First-principles data

| Formula | Space group | Case | Method | Remark | Computed band gap [eV] | experimental value |
|---|---|---|---|---|---|---|
| Ca2NCl | P-3m1, no. 164 | - | GW (G0W0@PBE) | - | 3.3 | - |
| NiSi | Pmmn, no. 59 | - | DFT-r2SCAN | - | 0.0 | NiSi (Pnma): band gap 0 eV (a metal, no gap) |
| BaMgBiCl | P4/nmm | at 1.5 GPa | DFT-r2SCAN | - | 0.0 | - |
| Mo2TaZr2Hf | Imm2, no. 44 | - | DFT-PBEsol | - | 0.0 | - |
| SnPbI6 | R3, no. 146 | - | DFT-HSE06 | - | 1.2 | - |
| ZrHfS2Se2 | - | nanosheet, +2% equibiaxial in-plane strain | HSE06@PBE | - | 1.8 | - |
| Bi2S3 | - | sheet | DFT-HSE06 | - | 1.7 | - |
| spinel Sn3N4 | - | [110]–[001] shear strain: +5.4% | WC | - | 0.0 | unstrained Sn3N4 (γ, spinel, Fd-3m): band gap 1.55 eV |
| FeSbAs | Pmn21, no. 31 | - | DFT-PBE | - | 0.0 | - |
| CrNbP8 | C2, no. 5 | lattice fixed to that of VCrP8 | DFT-PBE | - | 0.0 | - |
| ordered Hf0.25Zr0.75O2 | Amm2, no. 38 | +3% (001) biaxial strain | DFT (LDA) | - | 3.4 | - |
| MnFe3 | C2/m | +1.5% uniaxial strain along [100] | TPSS | - | 0.0 | - |
| ZrSe3 | P21/m | +1% uniaxial strain along [010] | rVV10 | - | 0.4 | unstrained ZrSe3 (P21/m): band gap 1.1 eV (single crystal, 295 K, optical absorption) |
| ZnCa3O4 | Pm-3m, no. 221 | - | DFT-PBE | - | 1.0 | - |
| InGaBi2 | P-4m2 | - | optB86b-vdW | - | 0.0 | - |
| ordered Sn0.5Ge0.5Te | R-3m, no. 166 | - | DFT-PBEsol | doubtful: the gap is so narrow that the bands may be crossed or inverted | 0.1 | - |